DFT results

Q: What does r²SCAN+D3(BJ) give for ZrVI6 (space group P-31m, trigonal) (at 2 GPa) (remark: not the ground state)?
A: The lattice constant a is 6.902 Å, the lattice constant c is 6.593 Å, the density is 5.516 g/cm³, the mean distance to the nearest neighbour is 2.807 Å, the shortest distance from Zr to its first shell of neighbours is 2.841 Å and the longest distance from Zr to its first shell of neighbours is 2.841 Å.

Task: estimate the GGA-PBEsol result for KLiSe (space group P4/nmm, tetragonal) (at 1.5 GPa).
Answer: lattice constant a 4.387 Å, lattice constant c 7.052 Å, density 3.059 g/cm³, mean distance to the nearest neighbour 2.809 Å, shortest distance from Se to its first shell of neighbours 2.587 Å and longest distance from Se to its first shell of neighbours 2.587 Å
As measured, KLiSe (P4/nmm) at ambient pressure has a = 4.517, c = 7.241 Å (Guinier X-ray powder diffraction).

Q: What does GGA-PBEsol give for NbVF6 (space group I4/mmm) (+0.5% uniaxial strain along [110])?
A: The lattice constant a is 5.656 Å, the lattice constant c is 7.912 Å, the density is 3.383 g/cm³, the mean distance to the nearest neighbour is 1.983 Å, the shortest distance from Nb to its first shell of neighbours is 1.985 Å and the longest distance from Nb to its first shell of neighbours is 2.013 Å.

Task: estimate the r²SCAN result for Cs2NiF6 (space group Fm-3m, cubic).
Answer: lattice constant a 8.875 Å, density 4.167 g/cm³ and mean distance to the nearest neighbour 2.095 Å
Measurements on it find a = 8.92 Å (cubic).

Task: estimate the r²SCAN result for Pb2SnZnSe4 (space group Pm).
Answer: lattice constant a 7.209 Å, lattice constant b 3.998 Å, lattice constant c 9.099 Å, density 6.038 g/cm³, mean distance to the nearest neighbour 2.628 Å and β of the conventional cell 106.5 °

Q: What does r²SCAN give for NbPt (space group Pmma)?
A: The lattice constant a is 4.625 Å, the lattice constant b is 2.788 Å, the lattice constant c is 5.034 Å, the density is 14.74 g/cm³ and the mean distance to the nearest neighbour is 2.788 Å.

Task: estimate the r²SCAN result for Li3NbO4 (space group I4/mmm) (+1.5% biaxial strain in the (110) plane).
Answer: lattice constant a 4.123 Å, lattice constant c 8.580 Å, density 4.048 g/cm³, mean distance to the nearest neighbour 2.008 Å, shortest distance from O to its first shell of neighbours 1.911 Å and longest distance from O to its first shell of neighbours 2.379 Å

Task: estimate the r²SCAN result for TiNiGe (space group Pnma).
Answer: lattice constant a 6.233 Å, lattice constant b 3.724 Å, lattice constant c 7.097 Å, density 7.225 g/cm³ and mean distance to the nearest neighbour 2.437 Å
In experiments on it, a = 6.244, b = 3.747, c = 7.147 Å (powder, experimental cell quoted from ICSD 53862, on the paper's own axes) and the density is 7.11 g/cm³ (NiTiSi type, 293 K, X-ray density, X-ray diffraction).

Q: What does r²SCAN give for HfTa2N (space group P4/nmm, tetragonal) (at 6 GPa)?
A: The lattice constant a is 3.260 Å, the lattice constant c is 11.08 Å, the density is 15.63 g/cm³, the mean distance to the nearest neighbour is 2.297 Å, the shortest distance from N to its first shell of neighbours is 2.121 Å and the longest distance from N to its first shell of neighbours is 2.306 Å.

Q: What does r²SCAN give for FeRh3Al2 (space group P4/mmm, tetragonal)?
A: The lattice constant a is 2.976 Å, the lattice constant c is 8.988 Å, the density is 8.731 g/cm³, the mean distance to the nearest neighbour is 2.574 Å, the shortest distance from Fe to its first shell of neighbours is 2.599 Å and the longest distance from Fe to its first shell of neighbours is 2.599 Å.

Task: estimate the r²SCAN result for Ti3Mo2 (space group R-3m).
Answer: lattice constant a 4.494 Å, lattice constant c 13.90 Å, density 6.878 g/cm³ and mean distance to the nearest neighbour 2.641 Å

Task: estimate the r²SCAN result for Li2MgGeTe4 (space group I-4, tetragonal) (+1% biaxial strain in the (001) plane).
Answer: lattice constant a 6.527 Å, lattice constant c 11.91 Å, density 4.066 g/cm³, mean distance to the nearest neighbour 2.675 Å, shortest distance from Te to its first shell of neighbours 2.601 Å and longest distance from Te to its first shell of neighbours 2.871 Å

Task: estimate the HSE result for NaAg4Br5 (space group I4/mmm, tetragonal) (-1.6% biaxial strain in the (001) plane).
Answer: lattice constant a 4.077 Å, lattice constant c 29.76 Å, density 5.734 g/cm³, mean distance to the nearest neighbour 2.883 Å, shortest distance from Ag to its first shell of neighbours 2.883 Å and longest distance from Ag to its first shell of neighbours 2.977 Å

Q: What does r²SCAN give for AlBNP (space group P3m1) (at 10 GPa)?
A: The lattice constant a is 3.104 Å, the lattice constant c is 5.214 Å, the density is 3.158 g/cm³, the mean distance to the nearest neighbour is 1.747 Å, the shortest distance from P to its first shell of neighbours is 1.941 Å and the longest distance from P to its first shell of neighbours is 1.941 Å.

Q: What does r²SCAN+D3(BJ) give for beta-ZrNBr?
A: The lattice constant a is 3.640 Å, the lattice constant c is 29.33 Å, the density is 5.482 g/cm³ and the mean distance to the nearest neighbour is 2.392 Å.
Measurements on ZrNBr (R-3m) find a = 3.64, c = 29.27 Å (single crystal, single-crystal X-ray diffraction).

Q: What does r²SCAN give for SrHfV2O8 (space group C2/m, monoclinic) (-0.75% uniaxial strain along [001])?
A: The lattice constant a is 8.756 Å, the lattice constant b is 5.743 Å, the lattice constant c is 7.289 Å, the density is 4.494 g/cm³, the mean distance to the nearest neighbour is 1.799 Å and the shortest distance from O to its first shell of neighbours is 1.643 Å.